Simulation summary

Compound & Space group & System & Functional & Remark & Result & expt. \\
\hline
tetragonal TaMoVCrC₂ & P4mm & +2% uniaxial strain along [110], other dimensions held & MS-PBEl & - & calculated band gap 0.00 eV & - \\
CsMgAgO2 & Cmme & - & r2SCAN+D3(BJ) & - & energy of formation -1.60 eV per atom & - \\
SnGeS3 & R-3 & - & GW (G0W0@r2SCAN) & - & calculated smallest direct gap 0.960 eV & SnGeS3 (P21/c): band gap = 2.23 eV \\
orthorhombic Ta₂TiN₃ & Amm2 & - & PBEsol+DMFT & - & largest lasting moment of a d shell in the paramagnet 0.162 μB; largest instantaneous moment of a d shell 1.427 μB; mass enhancement of the quasiparticles 1.113 & - \\
GeO2 & Pna21 & - & PBEsol & doubtful: two programs disagree under PBEsol & volume 15.6 Å³ per atom & GeO2 (P42/mnm): volume = 9.21 Å³/atom (diffraction) \\
C15 TaV₂ & - & -0.8% biaxial strain in the (111) plane & HISS & - & calculated band gap 0.00 eV & unstrained TaV2 (C-15, Fd-3m): band gap = 0 eV (a metal, no gap) \\
wurtzite CdS & - & -1.5% uniaxial strain along [1-100] & optB86b-vdW & - & calculated band gap 1.02 eV & unstrained CdS (P63mc): band gap = 2.42 eV \\
RhNiAl2 & P4/mmm & - & optB86b-vdW & - & resistivity times mean free path, ρλ (in the basal plane) 11.96 10⁻¹⁶ Ω m²; resistivity times mean free path, ρλ (along c) 10.41 10⁻¹⁶ Ω m² & - \\
trigonal Re₂S₂SeTe & P3m1 & - & LDA+SOC & - & density of states within about 0.2 eV of the Fermi level 0.664 states/eV per atom & - \\
monoclinic SnSeS & P2/m & - & SCAN+rVV10 & - & energy of mixing from SnSe2 and SnS2 in the R-3m structure 6.300 meV/atom & - \\
hexagonal YPd₃Al₂ & P6/mmm & - & r2SCAN & - & density of states within about 0.2 eV of the Fermi level 0.475 states/eV per atom; Drude plasma energy (mean over directions) 5.625 eV; Drude plasma energy (in the basal plane) 3.980 eV; Drude plasma energy (along c) 7.953 eV; resistivity times mean free path, ρλ (mean over directions) 11.47 10⁻¹⁶ Ω m²; resistivity times mean free path, ρλ (in the basal plane) 18.08 10⁻¹⁶ Ω m² & - \\
rhombohedral ScAlN₂ & R-3m & at 4 GPa & PBEsol on HSE06 bands + spin-orbit coupling & - & electron mobility at 300 K (mean over directions) 572.9 cm²/(V s); electron mobility at 300 K (in the basal plane) 556.4 cm²/(V s); electron mobility at 300 K (along c) 606.1 cm²/(V s); hole mobility at 300 K (mean over directions) 380.9 cm²/(V s); hole mobility at 300 K (in the basal plane) 216.9 cm²/(V s); hole mobility at 300 K (along c) 709.0 cm²/(V s) & - \\